First-principles data

Compound  Symmetry  Case  Method  Remark  Result  experimental value
Cu3Ag3In2  R-3m  +3% biaxial strain in the (10-10) plane  HLE17  doubtful: the k-mesh, or the interpolation on it, may be too coarse  electronic density of states near the Fermi level (within about 0.2 eV) 0.276 states/eV per atom  -
C10H6F6N2O2  P-1  -  HSE06+D3(BJ)  -  volume 10.4 Å³ per atom  volume = 10.64 Å³/atom (294 K, diffraction)
V2MoO6  P-31m  -  DFT-PBEsol  -  electronic density of states near the Fermi level (within about 0.2 eV) 0.466 states/eV per atom; spin polarization P close to the Fermi level 36.79 %; largest on-site spin moment 1.287 Bohr magnetons  -
TlHgBr3  Pm-3m  -  optB88-vdW  -  enthalpy of formation -0.95 eV/atom  -
ordered Mo0.25W0.75  Cmcm  on the lattice of MoCr3  DFT-PBEsol  -  electronic density of states near the Fermi level (within about 0.2 eV) 0.493 states/eV per atom  -
ZrGeO4  Cm  -  DFT-HSE06  -  theoretical direct band gap 5.037 eV  -
VWMoPd  P4/nmm  -  DFT-r2SCAN  -  electronic density of states near the Fermi level (within about 0.4 eV) 0.683 states/eV per atom; E − E(I4mm ordering) 45.78 meV per atom  -
CoNi2Pd  P4/mmm  -  TASK  -  net spin moment 0.92 Bohr magnetons per atom  -